## In2Ga3Al2As7 [R3m]
PET-OMat-S (machine-learned potential) results
remark: without LO-TO splitting
highest-frequency Γ mode without LO–TO splitting: 355 cm-1

## La2Nb2O7 [C2/m]
r2SCAN meta-GGA results
average Nb-site bond length (4 nearest neighbors): 1.948 Å

## CdSbSe2Cl [C2/m]
SOGGA results
cell volume per atom: 25 Å3/atom

## TeI4 [I41/amd], -2.4% biaxial strain in the (001) plane
rev-vdW-DF2 results
orientationally averaged effective hole mass (harmonic average): 1.260 m_e
strain-induced change in total energy: 4.295 meV per atom
mean in-plane stress (negative in compression): -0.708 GPa

## Sc2CF2 [R-3m]
DFT-LDA results
theoretical minimum direct band gap: 1.247 eV

## CaCoNiSi2 [Imma]
HSE06 hybrid DFT results
remark: doubtful: it includes the strain energy of another functional's geometry
energy relative to the ordered I-4m2 structure: -24.98 meV per atom

## TiNbN2 [P4/mmm], (001) biaxial strain, ε = +1.6%
r2SCAN meta-GGA results
DOS near EF (about ±0.2 eV): 0.473 states/eV per atom
mean magnitude of the group velocity on the Fermi surface: 7.785 10⁵ m/s
mean in-plane stress (negative in compression): 10.60 GPa

## SnV2S5Te [P3m1], (0001) biaxial strain, ε = +1%
r2SCAN meta-GGA results
DOS near EF (about ±0.2 eV): 0.156 states/eV per atom
spin polarization near the Fermi level: 79.47 %
maximum atom-resolved spin moment: 1.294 Bohr magnetons

## double perovskite Ba2MnWO6
r2SCAN meta-GGA results
remark: not the ground state
Hill shear modulus: 67.93 GPa
Young's modulus (Voigt–Reuss–Hill average): 174.9 GPa
second-order elastic constant C11: 208.4 GPa
second-order elastic constant C12: 101.5 GPa
second-order elastic constant C44: 79.76 GPa
maximum atom-resolved spin moment: 4.494 Bohr magnetons
lab value: ordered moment 4.5 μB (cubic double perovskite, for Mn, 2 K, neutron powder diffraction)

## L12 CrPd3, (001) biaxial strain, ε = +1.6%
r2SCAN meta-GGA results
DOS near EF (about ±0.4 eV): 1.104 states/eV per atom
maximum atom-resolved spin moment: 3.584 Bohr magnetons
strain-induced change in total energy: 3.222 meV per atom
mean in-plane stress (negative in compression): 2.111 GPa

## ordered AlP0.2Sb0.8 [I-4]
HSE06 hybrid DFT results
theoretical minimum direct band gap: 2.152 eV
orientationally averaged effective hole mass (harmonic average): 0.253 m_e

## ScAuGa [P-6m2]
revTPSS results
DOS near EF (about ±0.2 eV): 0.647 states/eV per atom
mean magnitude of the group velocity on the Fermi surface: 4.618 10⁵ m/s

## Ca5Ga4Pb [P4/mmm]
r2SCAN meta-GGA results
cell volume per atom: 25 Å3/atom

## HgSbAs [R3m]
TM results
theoretical electronic band gap: 0.0 eV

## PtAuF4 [C2/m]
DFT (PBEsol) results
remark: without LO-TO splitting
highest-frequency Γ mode without LO–TO splitting: 548 cm-1

## InGaB2As4 [Cm], 10 GPa
r2SCAN meta-GGA results
distance from Ga to its farthest first-shell neighbor: 2.432 Å
volume change: -8.694 %

## PbTe2 [I4/mcm]
r2SCAN meta-GGA results
DOS near EF (about ±0.2 eV): 0.058 states/eV per atom
Hill shear modulus: 15.80 GPa
Young's modulus (Voigt–Reuss–Hill average): 41.99 GPa
second-order elastic constant C11: 58.40 GPa
second-order elastic constant C12: 49.02 GPa
second-order elastic constant C13: 26.21 GPa

## Zr3Bi2Sb [Cmcm]
r2SCAN meta-GGA results
cell parameter a: 3.849 Å
length of lattice vector b: 10.72 Å
cell length c: 14.43 Å
density: 9.077 g/cm³
mean nearest-neighbour distance: 2.930 Å
shortest Bi nearest-neighbour distance: 2.899 Å

## LiAlO2 [P6_3/mmc]
HSE06 hybrid DFT results
electron effective mass: 0.50 m_e

## HfV3C3Si [R3m]
mBEEF results
DOS near EF (about ±0.2 eV): 0.628 states/eV per atom

## Sc4Sb2PTe [P4/mmm]
HSE06 hybrid DFT results
cell volume per atom: 24 Å3/atom

## Au2CuPbTe4 [I-42m]
rev-vdW-DF2 results
DOS near EF (about ±0.2 eV): 0.527 states/eV per atom

## Rb3TaTe4 [I-43m], +3.6% biaxial strain in the (001) plane
DFT (PBEsol) results
cell volume per atom: 44 Å3/atom

## NbMoCo [P3m1]
r2SCAN meta-GGA results
cell volume per atom: 15 Å3/atom

## Pb2SnO4 [I4/mmm]
PET-OMAD-S (machine-learned potential) results
cell volume per atom: 15 Å3/atom

## VCuZn2 [P4/mmm]
PBEsol+SOC results
remark: not the ground state
magnetic moment per atom: 0.3 μB per atom

## C4H5N2O3P [P2_1/c], 1 GPa
DFT-LDA results
electron effective mass: 2.48 m_e

## Mg4SSe2Te [Ama2]
mBJ results
optical absorption threshold at 10 per micron: 4.823 eV
optical reflectivity at a wavelength of 589 nm: 12.84 %
real refractive index (589 nm): 2.117
589 nm extinction coefficient: 0.000
real refractive index (193 nm): 2.347
193 nm extinction coefficient: 1.728

## Lu5FeAg4 [P4/mmm]
MACE-MPA-0 (machine-learned potential) results
remark: without LO-TO splitting
highest-frequency Γ mode without LO–TO splitting: 133 cm-1

## A-type La2O3
DFT (PBEsol) results
remark: without LO-TO splitting
highest-frequency Γ mode without LO–TO splitting: 439 cm-1
lab value: highest zone-centre phonon 408 cm⁻¹ (single crystal, Raman spectroscopy)

## WPd6Au2 [C2/m]
MACE-MPA-0 (machine-learned potential) results
wavenumber of the lowest-lying optical phonon at the Brillouin zone centre (negative if imaginary): 50.32 cm-1

## Mg2Al6N [Fm-3m]
PET-MAD-S 1.6 (machine-learned potential) results
wavenumber of the lowest-lying optical phonon at the Brillouin zone centre (negative if imaginary): -173.7 cm-1